1. CsRbBi2F8 (space group C2): TASK (remark: doubtful) electron effective mass 1.29 electron masses
2. orthorhombic niobium disilicide (space group #63): MS0 formation energy -0.21 eV per atom; vs experimental value: NbSi2 (P6222): formation enthalpy -32.1 kcal/mol (298 K)
3. monoclinic Sn₄S₃Te (space group #12): PET-OMAD-S (machine-learned potential) volume 25.4 Å³ per atom
4. tetragonal LaZnAl₃ (space group #119): HSE06 formation energy -0.45 eV per atom
5. tetragonal Hf₃Zn₂In (space group #123): PET-OMat-S (machine-learned potential) elastic constant C44 66.11 GPa, Poisson's ratio (Hill average) 0.320, longitudinal speed of sound in a polycrystal 3.751 km/s, transverse speed of sound in a polycrystal 1.930 km/s, elastic Debye temperature 240.0 K
6. monoclinic NaF₂ (space group #12): r²SCAN-L volume 12.3 Å³ per atom
7. SrSiO3 (space group Pm-3m), +1.5% uniaxial strain along [110]: PBEsol volume 9.8 Å³ per atom; vs experimental value: unstrained SrSiO3 (C2/c): volume 14.92 Å³/atom (293 K, diffraction)
8. monoclinic carbon dioxide (space group #5): optB88-vdW volume 9.3 Å³ per atom; vs experimental value: CO2 (Pa-3): volume 14.82 Å³/atom (150 K, diffraction)